Task: estimate the r²SCAN+rVV10 result for lithium tetraborate (Li₂B₄O₇) [P-1].
Answer: mean atomic volume 10.0 Å3/atom
Experimentally, Li2B4O7 (I41cd) has a volume of 8.89 Å³/atom (diffraction).

Task: estimate the r2SCAN result for CaYSe₂ [P4/mmm].
Answer: smallest eigenvalue of the plasma frequency tensor 4.46 eV, total solar absorptance of a smooth, flat surface 52 %, negative of the ratio of the real to the imaginary part of the permittivity at 633 nm 0.28, reflectivity at 633 nm 26 % and VLT of a 10 nm film 91 %